DFT results

[DFT-PBEsol] Mn3FePt2Al6 in No. 107: mean atomic volume = 13 Å^3/atom
[DFT-PBEsol] TiTaNb3C4 in No. 8: heat of formation = -0.7 eV atom⁻¹
[DFT (LDA)] (100) Np2Pd2In surface in No. 127, 3.8 Å thick film (remark: not the ground state): spin polarization near EF = 83.70 %, largest single-site spin moment (m_max) = 3.582 μ_B
[DFT-PBEsol] Ca2Ni in Pnma, (010) surface, 5.9 Å film: specific surface energy = 0.7 J m⁻²
[DFT (r2SCAN)] LaScTiIr2 in No. 119, Lu substitutional on Sc, on 1 of 5 sublattice sites: electronic density of states near the Fermi level (within about 0.4 eV) = 0.864 states/eV per atom
[hybrid DFT (HSE06)] W4Mo in No. 87, neutral W antisite on the Mo site, supercell of 25 atoms: electronic density of states near the Fermi level (within about 0.4 eV) = 0.370 states/eV per atom
[GAM] Mg3Cd3S2Se4 in No. 156, Cl substitutional on S (next to 4 Mg), on 1 of 8 sublattice sites (remark: doubtful: it includes the strain energy of another functional's geometry): substitutional energy = 0.7 eV
[vdW-DF2] Ga3AlN2P2 in No. 1, neutral Al vacancy defect (4-fold site), relative to the pure elements, supercell of 32 atoms: E_f = 3.0 eV
[DFT-PBEsol] B3Si in Imma, C substituting for B (site 4 of 4), 1 in 24: substitutional energy = 1.8 eV
[BLYP+D3] ZnN6 in No. 1, Al substitutional on Zn, on 1 of 4 sublattice sites (remark: doubtful: it includes the strain energy of another functional's geometry): substitutional energy = -1.2 eV
[DFT-PBEsol] NaAgZnSnS4 in No. 82 (remark: doubtful): relative permittivity εr (electronic contribution, averaged over directions) = 6.393, zero-frequency electronic refractive index (directional average) = 2.528
[hybrid DFT (HSE06)] D019 Fe3Sn in No. 194: electronic density of states near the Fermi level (within about 0.4 eV) = 0.336 states/eV per atom, spin polarization near EF = -33.16 %, largest single-site spin moment (m_max) = 3.093 μ_B; vs measured: ordered moment 2.27 μB (single crystal, for Fe, 2 K, SQUID saturation magnetisation per Fe)